Computed values

ordered Rb₀.₅Na₀.₅ZnAs in P-3m1, using the RbNaZn₂P₂ cell parameters by HSE → calculated band gap 1.29 eV
Co2CuAl3 in C2/m by GGA-PBEsol → mean distance from Co to its 8 nearest neighbours 2.477 Å, mean distance from Cu to its 8 nearest neighbours 2.493 Å
B₄TaZr in P6/mmm by HSE → calculated band gap 0.00 eV
PbSe₅Sn₄ in R-3m by MACE-MPA-0 (machine-learned potential) → bulk modulus 47 GPa
AgAu₄Mg₂ in I4/mmm by TM → volume 18.4 Å³ per atom
LaO₆PbSb in P312, at 5 GPa by BLYP → lowest optical phonon at the zone centre (negative if imaginary) 83.13 cm⁻¹, mean electronic relative permittivity 4.545, long-wavelength refractive index (mean over directions) 2.132, birefringence (extraordinary less ordinary index) -0.191
CoMnNi₂ in R-3m by GGA-PBEsol → density of states within about 0.2 eV of the Fermi level 1.386 states/eV per atom, mean Fermi velocity 2.826 10⁵ m/s, spin polarisation near the Fermi level -26.27 %, shear modulus (Hill average) 125.8 GPa, Young's modulus (Hill average) 323.5 GPa, elastic constant C11 452.9 GPa
Al₃AsP₂ in I-4m2 by PET-OMat-S (machine-learned potential) → shear modulus (Hill average) 44.05 GPa, Young's modulus (Hill average) 111.0 GPa, elastic constant C11 145.1 GPa, elastic constant C12 30.41 GPa, elastic constant C13 56.68 GPa, elastic constant C33 116.6 GPa
In₂Pd₃ in I4/mmm, using the Pd₃Al₂ cell parameters by r²SCAN → density of states within about 0.2 eV of the Fermi level 0.297 states/eV per atom
rhombohedral KIO3 in R3m by HSE → volume 18.4 Å³ per atom; vs measured: KIO3 (P1): volume 17.78 Å³/atom (diffraction)
2H-MoTe2 in P63/mmc, +2% biaxial strain in the (0001) plane, other dimensions held by DD-PBE0 → calculated smallest direct gap 1.098 eV; vs measured: MoTe2 (P63/mmc): smallest direct gap 1.06 eV (roughly, as the A exciton's energy, at an unstated temperature, by spectroscopic ellipsometry, on exfoliated multilayer flakes)
PdPtRhY in Pmmm by HSE → lowest optical phonon at the zone centre (negative if imaginary) 112.0 cm⁻¹